Computed values

formula, symmetry, case, experiment, method, remark, result
MoSnSe4, P-6m2, -, -, rev-vdW-DF2, -, D(E) averaged from about 0.2 eV below to about 0.2 eV above EF 0.328 states/eV per atom
Zr3O, R-3c, +0.5% uniaxial strain along [0001], unstrained Zr3O (R-3c): volume = 17.83 Å³/atom (diffraction), PET-MAD-S 1.6 (machine-learned potential), -, average volume per atom 18.1 Å^3/atom
Al3NP2, P3m1, -, -, PBEsol, -, G_VRH 45.53 GPa; modulus of elasticity (Hill average) 118.9 GPa; single-crystal elastic constant C11 158.6 GPa; single-crystal elastic constant C12 70.90 GPa; single-crystal elastic constant C13 60.66 GPa; single-crystal elastic constant C33 225.6 GPa
Sn2NiPtZr2, R3m, -, -, PBE, -, "calculated direct gap Eg,dir 1.047 eV"
ordered Hf0.5Zr0.5S2, -, sheet, -, optB88-vdW, -, orientationally averaged effective hole mass (harmonic average) 0.256 m_e
Fe2Co3Ni3, P4mm, +0.5% uniaxial strain along [001], -, PBEsol, -, D(E) averaged from about 0.2 eV below to about 0.2 eV above EF 0.821 states/eV per atom; spin polarization near the Fermi level -53.33 %; maximum atom-resolved spin moment 2.691 μ_B
GaAlPSb, Pmm2, on the lattice of GaAlAsSb, -, PBEsol, -, G_VRH 35.76 GPa; modulus of elasticity (Hill average) 86.78 GPa; ν (Hill average) 0.213; isotropic aggregate VP 4.937 km/s; polycrystalline transverse sound velocity 2.980 km/s
ordered W0.5Mo0.5Te2, -, "sheet, -1.5% uniaxial strain in its plane, at right angles to a shortest lattice vector", -, HSE06@PBE, -, conduction band minimum below the vacuum level 3.21 eV
Ag4ClI3, P3m1, -, -, PBE+D3(BJ), -, lowest zone-center optical phonon frequency (negative if imaginary) 18.14 cm^-1
AlGa2SbAs2, P3m1, -, -, PET-OMat-S+D3(BJ) (machine-learned potential), without LO-TO splitting, highest-frequency Γ mode without LO–TO splitting 366 cm^-1
tin diselenide, P6_3/mmc, -, SnSe2 (P-3m1): formation enthalpy = -124.7 kJ/mol (298 K), MACE-MPA-0 (machine-learned potential), doubtful: it includes the strain energy of another functional's geometry, heat of formation -0.11 eV per atom
Ti3Sn3N8, P-6, -, -, PET-OMAD-S (machine-learned potential), -, lowest zone-center optical phonon frequency (negative if imaginary) -331.3 cm^-1